tetragonal ordered AlAs0.5Sb0.5 [P-4m2] was studied in HSE06 hybrid DFT, where its theoretical E_g equals 1.4 eV. Within PBE0@PBE, rhombohedral ordered Na0.5Li0.5NbO3 [R3] is found to have a theoretical E_g of 6.7 eV. The (001) surface of orthorhombic HfPdSi [Pnma] (d_slab = 7.6 Å) was studied in HSE03 (remark: doubtful: the step to a band edge, which was taken from another method's bands, may not hold here), where its theoretical E_g equals 0.0 eV. monoclinic Pt3IrSi4 [Cm] was studied in revTPSS, where its theoretical E_g equals 0.0 eV. rhombohedral InAlO3 [R3] was studied in HSE06@PBE, where its theoretical E_g equals 4.1 eV. tetragonal LaBi2GaBr3 [P4/mmm] was studied in DFT (PBE), where its theoretical E_g equals 0.0 eV. The (11-20) surface of hexagonal KCaCO3F [P-6m2] (d_slab = 7.7 Å) was studied in r2SCAN+D3(BJ)-ATM, where its theoretical E_g equals 4.6 eV. Hf4SiGe3O16 [P-43m] was studied in r2SCAN0, where its theoretical E_g equals 7.3 eV. cubic KNaSe [F-43m] was studied in HSE06 hybrid DFT, where its theoretical E_g equals 3.0 eV. Within PBE0, Sr2ZrTiO6 [Fm-3m] is found to have a theoretical E_g of 4.7 eV. trigonal Sc2Ge2Se5 [P-3m1] was studied in PBE0, where its theoretical E_g equals 1.9 eV. Within DFT (PBE), the (010) surface of Pd3P [Pnma] (11.1 Å film) is found to have a theoretical E_g of 0.0 eV. When bulk Pd3P (Fe3C type, oP16, Pnma) is measured, the band gap is 0 eV (a metal, no gap). Within PBE+D3(BJ), monoclinic BiSb3Se4Te2 [Pm] is found to have a theoretical E_g of 0.3 eV. The (110) surface of zincblende Si0.5Ge0.5 (3.9 Å layer with hydrogen surface passivation) was studied in HSEsol, where its theoretical E_g equals 2.9 eV. In experiments on Si0.5Ge0.5 (alloy, amorphous), the optical gap is 1.43 eV (film, hydrogenated a-Si,Ge:H, about 50 at.% Ge, magnetron sputtered, Tauc plot). The (10-10) surface of silver subfluoride (Ag2F) [P-3m1] (d_slab = 7.6 Å) was studied in DFT (PBE), where its theoretical E_g equals 0.0 eV. In the lab, bulk Ag2F (hexagonal, P-3m1) shows a band gap of 0 eV (a metal, no gap). Within r2SCAN meta-GGA, monoclinic ZnIn2Te4 [C2] is found to have a theoretical E_g of 1.3 eV. Experimentally, ZnIn2Te4 (I-4) has a band gap of 1.4 eV (roughly, a direct gap, at an unstated temperature, by optical absorption). Within HSE06 hybrid DFT, trigonal Hg3SeTe2 [P3m1] is found to have a theoretical E_g of 0.0 eV. Within DFT (PBEsol), Cs2Tl2BrCl5 [I4mm] is found to have a theoretical E_g of 0.6 eV. Within DFT (PBEsol), the (100) surface of Ag3Sb [Pmmn] (12.0 Å film) is found to have a theoretical E_g of 0.0 eV. In experiments on bulk Ag3Sb (phase not stated), the band gap is 0 eV (metallic, no gap). Within HSEsol, triclinic ordered GaAlSi0.75Ge0.25O5 [P1] is found to have a theoretical E_g of 5.3 eV. Within PBE0@PBE, monoclinic ordered Hf0.5Zr0.5Se2 [C2/m] (remark: doubtful: the step to a band edge, which was taken from another method's bands, may not hold here) is found to have a theoretical E_g of 1.5 eV. monoclinic SnGe2Se3 [Cm] was studied in HSEsol, where its theoretical E_g equals 0.4 eV. trigonal Si6SnGe5 [P31m] was studied in PBE0, where its theoretical E_g equals 1.5 eV. The (100) surface of Ti2SeS [Imm2] (9.9 Å film) was studied in DFT (PBEsol), where its theoretical E_g equals 0.0 eV.